{"compound": "monoclinic C₅Ge₃Si₄Sn₄", "space_group": "Pm", "system": "N atom occupying a C lattice site (N(C)) (next to 2 Si and 2 Sn), 1 out of 10", "method": "DFT (PBEsol)", "substitution energy [eV]": -0.9}
{"compound": "rhombohedral silver bismuth sulfide (AgBiS₂)", "space_group": "R-3m", "method": "PBE+D3(BJ)", "calculated band gap [eV]": 0.4, "experimental value": "AgBiS2 (alloy, Fm-3m): band gap = 0.98 eV (295 K, UV-Vis-NIR absorption)"}